Computed values

r2SCAN predicts that monoclinic beryllium zinc selenide (BeZn<sub>3</sub>Se<sub>4</sub>) (Pm, #6) ((010)-plane biaxial strain: +0.8%) has a computed minimum direct band gap of 2.278 eV.

PET-OMAD-S (machine-learned potential) gives tetragonal ordered BeSn<sub>0.5</sub>Si<sub>0.5</sub>P<sub>2</sub> (I-4, #82) a lowest Γ-point phonon frequency excluding acoustic modes (imaginary reported as negative) of 125.5 cm⁻¹.

HSE06 gives chalcopyrite-type ZnSnSb<sub>2</sub> (uniaxial [110] strain of -1%) a volume per atom of 31.5 Å³/atom.

vdW-DF2 predicts that orthorhombic ordered PbSnSeTe<sub>0.5</sub>S<sub>0.5</sub> (Pmm2, #25) has a computed band gap of 0.39 eV.

PET-MAD-S 1.6 (machine-learned potential) predicts that tetragonal intermetallic TaTiZnGa (I-4m2, #119) has a volume per atom of 15.5 Å³/atom.

MS-PBEl gives Al3Cu3NbTa (P4mm, no. 99) a volume per atom of 14.7 Å³/atom.

GLLB-SC predicts that trigonal TiSi<sub>3</sub>C<sub>4</sub> (P3m1, #156) has a computed band gap of 1.74 eV.

HSE06 gives tetragonal intermetallic V<sub>2</sub>Pd (P4/nmm, #129) a heat of formation of -0.26 eV/atom.

HSE12+SOC predicts that CaRuGa2 (P4/mmm) has a volume per atom of 17.8 Å³/atom.

HSE06 predicts that Cs2SrCdBi2 (P-4m2) (on the lattice of Cs2SrMgBi2) (remark: without LO-TO splitting) has a top zone-centre optical mode of 136 cm⁻¹.

r2SCAN predicts that C16 Zr2Ni (I4/mcm) has a volume per atom of 18.3 Å³/atom. Experiment gives it a volume of 18.32 Å³/atom (diffraction).

MACE-MPA-0 (machine-learned potential) predicts that orthorhombic intermetallic TaW<sub>4</sub>Ti (Cmm2, #35) has a B<sub>0</sub> of 227 GPa.